formula & space group & measured & method & remark & result \\
\hline
GeBr2F10 & #14 & - & HSE06 & - & theoretical E_g (direct) 5.03 eV; theoretical band gap with SOC 4.92 eV \\
K2CdPuS4 & P2/m & - & HSE06 & - & theoretical E_g (direct) 1.53 eV \\
lithium ruthenium chloride (LiRuCl6) & #12 & - & HSE06 & - & theoretical E_g (direct) 1.59 eV \\
Sb2Se2S & R-3m & Sb2Se2S (alloy, Pnma): band gap = 1.25 eV (nanostructure, optical absorption) & HSE06 & - & theoretical E_g (direct) 0.31 eV; theoretical band gap with SOC 0.18 eV; theoretical E_g^dir (with SOC) 0.18 eV \\
pyrope (Mg3Al2Si3O12) & - & band gap = 8.7 eV (pyrope, 300 K, normal-incidence specular reflectance) & HSE06 & - & theoretical E_g (direct) 7.11 eV; theoretical band gap with SOC 7.06 eV \\
C16H14F3NO3 & #2 & - & HSE06 & - & theoretical E_g (direct) 4.43 eV; theoretical band gap with SOC 4.39 eV \\
C8H7BrO & #9 & - & HSE06 & - & theoretical E_g (direct) 4.29 eV; theoretical band gap with SOC 4.29 eV \\
C10H10Br2N6O2Zn & #11 & - & HSE06 & - & theoretical E_g (direct) 3.32 eV; theoretical band gap with SOC 3.20 eV \\
AlSiS3 & #162 & - & HSE06 & - & theoretical E_g (direct) 3.24 eV; theoretical band gap with SOC 3.11 eV \\
HoYO2Te & #11 & - & HSE06 & 4f levels left out & theoretical E_g (direct) 3.18 eV; theoretical band gap with SOC 2.53 eV; theoretical E_g^dir (with SOC) 3.10 eV \\
Cs3HoNb2O8 & P-3m1 & - & HSE06 & 4f levels left out & theoretical E_g (direct) 6.13 eV \\
silver indium fluoride (Ag5In2F12) & #12 & - & HSE06 & - & theoretical E_g (direct) 1.70 eV \\